Simulation summary

r²SCAN0 gives marshite (CuI) a formation energy of -0.44 eV atom⁻¹. Experimentally, it has a formation enthalpy of -67.8 kJ/mol, or -0.351 eV/atom (marshite, 298 K).
r²SCAN+D4 gives CrAs (Pnma) (remark: in its own antiferromagnetic order) a net magnetic moment μ of 0.00 μB per atom. When CrAs (zincblende, F-43m) is measured, the saturation moment per atom is 1.5 μB (film, 300 K, epitaxial on GaAs(001), field in plane, SQUID magnetometry).
DFT-HSE06 predicts that orthorhombic perovskite InLaO3 has a cell length a of 5.940 angstrom, a b of 8.242 angstrom and a lattice parameter c of 5.716 angstrom. Experiment gives InLaO3 (Pnma) a = 5.941, b = 8.219, c = 5.725 Å (orthorhombic perovskite, single crystal, Pnma setting, on the paper's own axes).
HSEsol gives orthorhombic SnMgSrSe4 (Fdd2, #43) a theoretical direct gap E_g^dir of 2.83 eV.
r²SCANh predicts that wurtzite InN (P63mc, #186) has a shear modulus (isotropic average) of 59.6 GPa, an aggregate Young's modulus of 157 GPa, a polycrystalline Poisson's ratio ν of 0.321, an elastic stiffness constant C11 of 234 GPa, an elastic stiffness constant C12 of 115 GPa and an elastic stiffness constant C13 of 95.6 GPa. Experiment gives it a C12 of 104 GPa (wurtzite, 300 K). Experiment gives InN (P63mc) a C11 of 225 GPa (film, grazing-incidence inelastic x-ray scattering) and a C13 of 108 GPa (film, grazing-incidence inelastic x-ray scattering).
MS2 gives cubic CoSb3 (Im-3, #204) a volume per atom of 22.9 Å³/atom. As measured, it has a volume of 23.69 Å³/atom (diffraction).
B3LYP predicts that rock-salt RbI (Fm-3m, #225) (remark: of the electrons alone, at long wavelengths) has a refraction index of 1.59 and a n_max − n_min of 0.000. Experimentally, RbI (Fm-3m) has a refractive index of 1.65 (rocksalt, single crystal).
PBE+D3 predicts that rock-salt ZrC has a shear modulus (isotropic average) of 171 GPa, an aggregate Young's modulus of 412 GPa, a polycrystalline Poisson's ratio ν of 0.205, an elastic stiffness constant C11 of 497 GPa, an elastic stiffness constant C12 of 102 GPa and an elastic stiffness constant C13 of 102 GPa. As measured, ZrC (Fm-3m) has a shear modulus of 178 GPa (B1, 300 K), a Young's modulus of 407 GPa (cubic, polycrystal, 293 K), a Poisson's ratio of 0.2, a C11 of 472 GPa (rock salt, single crystal) and a C12 of 98.7 GPa (single crystal, 298 K, carbon-deficient, ZrC0.89 to ZrC0.94).